At the HSE06 level, La2HfN (Immm) shows a v_t (polycrystal) of 2.119 km/s and a θ_D from the mean sound velocity of 236.1 K.
At the PBEsol level, orthorhombic ZrGeO4 (No. 65) shows a v_t (polycrystal) of 4.348 km/s and a θ_D from the mean sound velocity of 646.5 K.
At the PET-OMat-S (machine-learned potential) level, monoclinic Cd3HgZn2TeSe5 (No. 8) shows a v_t (polycrystal) of 1.755 km/s and a θ_D from the mean sound velocity of 190.9 K.
At the PET-OMAD-S+D3(BJ) (machine-learned potential) level, rhombohedral Rh4As4Se3S (No. 146) shows a v_t (polycrystal) of 3.182 km/s and a θ_D from the mean sound velocity of 414.3 K.
At the PET-OMat-S (machine-learned potential) level, monoclinic Na4Ni5Pd (No. 8) shows a v_t (polycrystal) of 2.251 km/s and a θ_D from the mean sound velocity of 286.4 K.
At the PBEsol level, monoclinic Mg3HgS2SeTe (No. 8) shows a v_t (polycrystal) of 1.816 km/s and a θ_D from the mean sound velocity of 204.4 K.
At the PBEsol level, CsKSb2SSe3 (P1) shows a v_t (polycrystal) of 1.195 km/s and a θ_D from the mean sound velocity of 120.7 K.
In the lab, Mg2Ge (Fm-3m) shows a Debye temperature of 492 K (from elastic constants measured by sound velocities at 80-300 K). At the PBEsol level, orthorhombic Mg2Ge (No. 62) shows a v_t (polycrystal) of 2.720 km/s and a θ_D from the mean sound velocity of 334.1 K.
At the PET-OMat-S (machine-learned potential) level, orthorhombic Sc3Zr3Ru3CuPt2 (No. 44) shows a v_t (polycrystal) of 2.203 km/s and a θ_D from the mean sound velocity of 284.4 K.
According to PBEsol, orthorhombic LaSbO4 (No. 65) has a v_t (polycrystal) of 2.995 km/s and a θ_D from the mean sound velocity of 407.4 K.
According to PBEsol, tetragonal Ta2Pd5RuSi4 (No. 139) has a v_t (polycrystal) of 2.108 km/s and a θ_D from the mean sound velocity of 293.6 K.
According to PBEsol, Sr5CaGeO8 (Immm) has a v_t (polycrystal) of 3.540 km/s and a θ_D from the mean sound velocity of 464.1 K.
According to PET-OMat-S (machine-learned potential), Hf4Te3Se (C2) has a v_t (polycrystal) of 2.300 km/s and a θ_D from the mean sound velocity of 269.8 K.
At the MACE-MPA-0+D3(BJ) (machine-learned potential) level, Hg2Mg3ZnS4Se2 (Pm) shows a v_t (polycrystal) of 1.734 km/s and a θ_D from the mean sound velocity of 201.7 K.
According to HSE06, In2AlGaAs2Sb2 (Pm) has a v_t (polycrystal) of 2.468 km/s and a θ_D from the mean sound velocity of 267.0 K.
According to PET-OMAD-S+D3(BJ) (machine-learned potential), monoclinic Sr4Br3Cl5 (No. 6) has a v_t (polycrystal) of 1.742 km/s and a θ_D from the mean sound velocity of 188.0 K.
At the vdW-DF3-opt2 level, trigonal NaLiZrF6 (No. 149) shows a v_t (polycrystal) of 2.892 km/s and a θ_D from the mean sound velocity of 412.1 K.
At the PET-OMat-S (machine-learned potential) level, tetragonal Hf2Zr2VMoNi2 (No. 107) shows a v_t (polycrystal) of 2.024 km/s and a θ_D from the mean sound velocity of 261.8 K.
At the PBEsol level, Y3Fe2Hg (P4/mmm) (remark: not the ground state) shows a v_t (polycrystal) of 1.857 km/s and a θ_D from the mean sound velocity of 226.2 K.
At the GFN1-xTB (tight binding) level, orthorhombic GaB4N3P2 (No. 44) shows a v_t (polycrystal) of 3.610 km/s and a θ_D from the mean sound velocity of 568.0 K.
According to HISS, monoclinic Mg4STe2Se (No. 6) has a v_t (polycrystal) of 2.225 km/s and a θ_D from the mean sound velocity of 242.9 K.
According to PBEsol, orthorhombic Mg4ZnO5 (No. 71) has a v_t (polycrystal) of 5.120 km/s and a θ_D from the mean sound velocity of 799.1 K.
At the r2SCAN level, monoclinic Ba2Au2Ag2Sn3Ge (No. 5) shows a v_t (polycrystal) of 1.829 km/s and a θ_D from the mean sound velocity of 205.8 K.
At the PBEsol level, orthorhombic IrGaS (No. 31) shows a v_t (polycrystal) of 2.973 km/s and a θ_D from the mean sound velocity of 390.5 K.
According to PBEsol, monoclinic ScInAl2N4 (No. 8) has a v_t (polycrystal) of 4.988 km/s and a θ_D from the mean sound velocity of 759.1 K.
At the MACE-MPA-0 (machine-learned potential) level, TaTi2Ni6Al3 (Immm) shows a v_t (polycrystal) of 2.624 km/s and a θ_D from the mean sound velocity of 374.8 K.
According to PET-OMAD-S (machine-learned potential), monoclinic Zr4Bi3AsSe4 (No. 8) has a v_t (polycrystal) of 1.934 km/s and a θ_D from the mean sound velocity of 226.5 K.
At the PBEsol level, triclinic Ga4In2N2SbAs3 (No. 1) shows a v_t (polycrystal) of 2.626 km/s and a θ_D from the mean sound velocity of 317.6 K.
According to PET-OMat-S (machine-learned potential), Rb3K3TeS2Se3 (R3) has a v_t (polycrystal) of 1.464 km/s and a θ_D from the mean sound velocity of 144.4 K.
According to PBEsol, tetragonal MoFe2InN (No. 123) has a v_t (polycrystal) of 3.562 km/s and a θ_D from the mean sound velocity of 510.8 K.
At the r2SCAN level, orthorhombic MoWCo6 (No. 65) (remark: doubtful) shows a v_t (polycrystal) of 3.387 km/s and a θ_D from the mean sound velocity of 498.4 K.
According to HSE06, monoclinic Cd2I3Cl3 (No. 5) has a v_t (polycrystal) of 0.668 km/s and a θ_D from the mean sound velocity of 60.87 K.